DFT results

At the r2SCAN meta-GGA level, thorianite (thoria) (-0.75% uniaxial deformation along [111]) (remark: without LO-TO splitting) shows an ω$_{max}$(Γ) of 455 cm⁻¹. Measurements on unstrained ThO2 (Fm-3m) find a highest zone-centre phonon of 465.7 cm⁻¹ (Raman).

According to PET-OMat-S (machine-learned potential), tetragonal silicon disulfide (-0.5% uniaxial deformation along [100]) has a lowest optical phonon frequency at Γ (imaginary shown as negative) of 108.6 cm⁻¹.

According to DFT (PBEsol), CaMg2H6 (P4/mmm) (+2.4% biaxial strain in the (110) plane, other dimensions held) has a lowest optical phonon frequency at Γ (imaginary shown as negative) of 121.7 cm⁻¹, a ⟨ε$_{∞}$⟩ of 4.020 and a polarization-averaged long-wavelength refractive index of 2.005.

According to SevenNet-0+D3(BJ) (machine-learned potential), Ba$_{2}$HfS$_{4}$ (I4/mmm) (-0.75% equibiaxial strain in (001)) has an energy difference ΔE with respect to the unstrained lattice of 1.209 meV/atom and a mean in-plane stress (negative in compression) of -0.949 GPa.

According to DFT (PBEsol), CsBaCl$_{3}$ (P4/mbm) has a lowest optical phonon frequency at Γ (imaginary shown as negative) of -30.26 cm⁻¹, a ⟨ε$_{∞}$⟩ of 2.633, a polarization-averaged long-wavelength refractive index of 1.623 and a birefringence Δn (n$_{e}$ − n$_{o}$) of 0.025.

According to r2SCAN meta-GGA, Li$_{2}$BeGeSe$_{4}$ (I$\bar{4}$) has a lowest optical phonon frequency at Γ (imaginary shown as negative) of 80.39 cm⁻¹, a ⟨ε$_{∞}$⟩ of 5.475, a polarization-averaged long-wavelength refractive index of 2.340 and a birefringence Δn (n$_{e}$ − n$_{o}$) of 0.096.

According to r2SCAN+rVV10, MoVTe4 (P-6m2) (-4.5% uniaxial strain along [1-100], other dimensions held) (remark: without LO-TO splitting) has an ω$_{max}$(Γ) of 316 cm⁻¹.

At the rVV10 level, VZnSe$_{2}$ (P$\bar{4}$m2) (constrained to the VMnSe$_{2}$ lattice) shows an average nearest-neighbor distance ⟨d$_{NN}$⟩ of 2.529 Å and an average nearest-neighbor distance at the 8-coordinate Zn site of 2.549 Å.

According to r2SCAN meta-GGA, antiperovskite Mg$_{3}$NAs (P = 10 GPa) has an atomic volume of 13.6 Å³/atom.

According to EAM (force field), NiAgCu$_{3}$ (R3m) has a VRH shear modulus G of 28.36 GPa, a Hill-averaged Young's modulus of 78.78 GPa, an elastic tensor component C$_{11}$ of 157.9 GPa, an elastic tensor component C$_{12}$ of 92.99 GPa, an elastic tensor component C$_{13}$ of 87.25 GPa and an elastic tensor component C$_{33}$ of 220.5 GPa.

At the r2SCAN meta-GGA level, Pd$_{2}$AgSn (P4/mmm) (remark: doubtful) shows an average Fermi velocity of 7.118 10⁵ m/s.

According to DFT-LDA, TiAgAl$_{2}$ (P$\bar{6}$m2) (remark: without LO-TO splitting) has an ω$_{max}$(Γ) of 337 cm⁻¹.

At the PBEsol+U level, Ba2TiTaO6 (P4/mmm) shows a DOS within ~0.2 eV of E$_{F}$ of 0.219 states/eV per atom.

At the DFT (PBEsol) level, Ba$_{2}$OsBiO$_{6}$ (R$\bar{3}$) (remark: not the ground state) shows a lowest optical phonon frequency at Γ (imaginary shown as negative) of 42.15 cm⁻¹.

At the PET-OMat-S (machine-learned potential) level, ordered In$_{0.4}$Ga$_{0.2}$Al$_{0.4}$Sb (R3m) (P = 2 GPa) (remark: without LO-TO splitting) shows an ω$_{max}$(Γ) of 322 cm⁻¹.

According to r2SCAN meta-GGA, TiRhCuGa (F-43m) has a DOS within ~0.2 eV of E$_{F}$ of 0.757 states/eV per atom and an average Fermi velocity of 3.040 10⁵ m/s.